Benchmark for C2H6Cl3O2Ta (P-1)

Volume. Calculations give 13.17 Å³/atom with r2SCAN+rVV10. In the lab it is 13.59 Å³/atom (100 K, diffraction).